## CsTl7(TeO3)4 in P1, no. 1
r²SCAN+rVV10 results
maximum n⁷p²/(ρv) for Brillouin scattering: 1086.2 10⁻⁹ m² s/kg
pressure derivative of the average refractive index (dn/dP): 70.40 10⁻³ per GPa
maximum stress-optic coefficient: 56.21 per TPa
maximum acousto-optic figure of merit M2 for longitudinal waves: 317.1 10⁻¹⁵ s³/kg

## YNiGe2 in Immm, no. 71
r2SCAN results
net magnetic moment μ: 0.00 μ_B/atom

## MnRu in Pm-3m
r2SCAN results
inverse absorption coefficient α⁻¹ at 30.4 nm from time-dependent density functional theory: 19.7 nm
inverse absorption coefficient α⁻¹ at 58.4 nm from time-dependent density functional theory: 5.7 nm
TDDFT reflectance at 30.4 nm: 0.85 %
TDDFT reflectance at 58.4 nm: 17.5 %

## Ra3Au2 in P4/mbm, no. 127
r2SCAN results
crystallographic density Dx: 8.75 g/cm3
energy relative to competing phases: 28 meV atom⁻¹
cohesive energy of the solid: 2.82 eV per atom
N(EF): 0.39 per eV per atom

## VRe in Pm-3m, no. 221
r2SCAN results
formation energy: -0.44 eV per atom

## NaLiO in Cmce, no. 64
r²SCAN+U results
net magnetic moment μ: 0.00 μ_B/atom

## LiGe2N3 in Cmc21
PBEsol results
electron effective mass in the lightest direction: 0.27 mₑ
maximum directional electron effective mass: 0.35 mₑ
conduction-band density of states effective mass: 0.31 mₑ
energy of the next band above the CBM at the same k-point, relative to the CBM: 1.85 eV
minimum energy separation to the next conduction band for states near the CBM: 1.75 eV
mh* along the lightest direction: 1.11 mₑ

## BaSrSn in P4/nmm, no. 129
r²SCAN+rVV10, averaged at 300 K results
average hole effective mass: 0.44 mₑ

## LiSmS2 in R-3m, no. 166, carriers: both
PBEsol, with HSE06's band energies results
hole momentum relaxation time: 10 fs
magnitude of the Seebeck coefficient at a hole concentration of 10¹⁸ cm⁻³ in that model: 500 μV K⁻¹
acoustic-phonon contribution to the hole resistivity, to the nearest 5%: 5 %
density of states effective mass m*d of holes from HSE06 bands: 1.73 mₑ
ambipolar mobility μa: 32 cm² V⁻¹ s⁻¹

## CrSiSe3 in R-3
r²SCAN+rVV10 results
maximum on-site magnetic moment: 2.92 Bohr magnetons
μ_0M_s: 0.00 T
energetic preference for ferromagnetism over the lowest-lying alternative ordering: -4 meV per magnetic atom

## K3BaMgAu in P4/nmm
r2SCAN results
atomic volume: 53.2 Å³ per atom

## Cs2PdC2 in P-3m1, no. 164
r2SCAN results
atomic volume: 29.5 Å³ per atom
measured: volume = 29.02 Å³/atom (diffraction)